First-principles data

[PBE] Na₆SbBi [P6̄m2], neutral sodium monovacancy (next to 1 Bi, 7 Na and 3 Sb), 24 atoms per supercell (remark: doubtful): total spin magnetic moment of the cell = 0.000 Bohr magnetons, highest spin magnetic moment among all atomic sites = 0.000 Bohr magnetons
[LDA] Sb₆SSe₄Te₄ [Cm], neutral selenium monovacancy (3-fold site), 30-atom cell, chemical potentials of the pure elements (remark: doubtful: it includes the strain energy of another functional's geometry): energy of formation = 1.7 eV
[PBE] WSTe, 2D sheet (remark: doubtful): ionization potential = 5.7 eV
[LDA (VWN)] LaTe₃ [Cmcm], 2D sheet, 2-layer-thick film: theoretical E_gap = 0.0 eV [experiment: bulk LaTe3 (Cmcm): band gap 0 eV (a metal, no gap)]
[r²SCAN] HfNbCN [P6̄m2], carbon-site oxygen, 1 out of 8: D(E) averaged from about 0.4 eV below to about 0.4 eV above EF = 0.259 states/eV per atom
[PBEsol] rock-salt SnSe [Fm-3m], (110) surface, 4.2 Å film: average nearest-neighbor distance = 2.746 Å, geometric slab thickness excluding atomic radii = 2.044 Å, shortest interatomic distance = 2.746 Å
[PBEsol] alpha-Sn (110) [Fd3̄m], H-passivated thin film, t = 4.6 Å: E_vac − E_CBM = 3.6 eV
[AM05] Ba₂CoCuO₆ [P3̄m1]: theoretical E_gap = 0.0 eV
[optB88-vdW] MnP-type PtGe [Pnma] (remark: doubtful: it includes the strain energy of another functional's geometry): enthalpy of formation = -0.4 eV atom⁻¹ [experiment: formation enthalpy -90.79 kJ/mol (direct synthesis calorimetry)]
[LDA] W₃MoO₁₂ [P4], tungsten-site tantalum (site 1 of 3), 1 out of 6 (remark: doubtful: it includes the strain energy of another functional's geometry): substitution energy E_sub = -0.3 eV
[PBEsol] NaMgAs (001) [P4/nmm], 21.6 Å thick: ionization potential = 3.0 eV
[r²SCAN] Y₃Al₂ (100) [P4₂/mnm], 4.1 Å thick (remark: doubtful: it includes the strain energy of another functional's geometry): γ_surf = 1.3 J m-2
[LDA] hcp Ni (0001) [P6₃/mmc], 12.1 Å thick: theoretical E_gap = 0.0 eV [experiment: bulk Ni (phase not stated): band gap 0 eV (a metal, no gap)]
[r²SCAN] InGaO₃, (100) thin film, slab thickness of about 13 Å, indexed in the ordered cell, In atoms nearest the surface replaced with Al: ionization potential = 6.9 eV
[PET-OMat-S (machine-learned potential)] Mg3S2Te [P3m1], Zn substituting for Mg (next to 1 S and 3 Te), 1 in 12: substitution energy E_sub = 0.8 eV
[PBEsol] NbMo₂ (010) [Fmmm], 11.3 Å thick: γ_surf = 2.9 J m-2
[LDA] epsilon-InSe, 2D sheet, 3-layer-thick film: theoretical direct band gap = 0.733 eV [experiment: InSe (P-6m2): optical gap 1.9 eV (film, 2 layers, 300 K, photoluminescence)]
[LDA] Sc₄AlInN₆ [C2/m] (remark: doubtful: it includes the strain energy of another functional's geometry): enthalpy of formation = -1.7 eV atom⁻¹
[PBEsol] Cd₃SSeTe (112̄0) [P3m1], 6.5 Å thick: E_vac − E_CBM = 4.0 eV
[PET-OMat-S (machine-learned potential)] FeTi₂P₂Cl₂ [Cm]: bulk modulus = 24 GPa
[PBE] Cd₂ZnTe₃ [I4̄m2]: enthalpy of formation = -0.4 eV atom⁻¹
[PET-OMat-S (machine-learned potential)] ZrWMo₂Se₂Te₆ [Pm] (remark: doubtful: it includes the strain energy of another functional's geometry): enthalpy of formation = -0.4 eV atom⁻¹
[PBE] Ni₂Si (110) [Fm3̄m], 13.2 Å thick: theoretical E_gap = 0.0 eV [experiment: bulk Ni2Si (Pnma): band gap 0 eV (metallic, no gap)]
[BLYP+SOC] bcc W (110), 6.7 Å thick (remark: doubtful: it includes the strain energy of another functional's geometry): γ_surf = 2.5 J m-2 [experiment: W (Im-3m): mean surface energy 2.9 J/m² (crystal-vapour)]
[r²SCAN] hexagonal ReB2 [P63/mmc], P substituting for B, 6.25% P: D(E) averaged from about 0.4 eV below to about 0.4 eV above EF = 0.154 states/eV per atom
[PBEsol] CsI [Fm-3m], (110) surface, 8.1 Å film: γ_surf = 0.2 J m-2
[PBEsol] TiPdSi₂ (010) [P2₁/m], 3.5 Å thick: D(E) averaged from about 0.2 eV below to about 0.2 eV above EF = 0.787 states/eV per atom
[PBE+D3(BJ)] VSSe [P6₃mc], 2D sheet, 2-layer-thick film: theoretical E_gap = 0.0 eV
[LDA] Ge₃Si₁₃ [Cm], neutral germanium monovacancy (next to 3 Ge and 1 Si), 32-atom supercell, Ge-rich conditions (remark: doubtful: it includes the strain energy of another functional's geometry): energy of formation = 2.7 eV
[PBEsol] Al₄P₃As [P4̄m2], neutral phosphorus monovacancy (site 2 of 2), biaxially strained by +1.5% in the (001) plane, cell of 32 atoms (remark: doubtful): theoretical largest gap near EF = 0.898 eV
[PBEsol+D3(BJ)] BiSbSeTe2 [R3m]: elastic constant C44 = 55.69 GPa, polycrystalline Poisson's ratio ν (Hill average) = 0.255
[PBEsol] Re2MoO9 [Cmmm], F substituting for O (site 3 of 4), 5.56% F (remark: doubtful): D(E) averaged from about 0.4 eV below to about 0.4 eV above EF = 0.356 states/eV per atom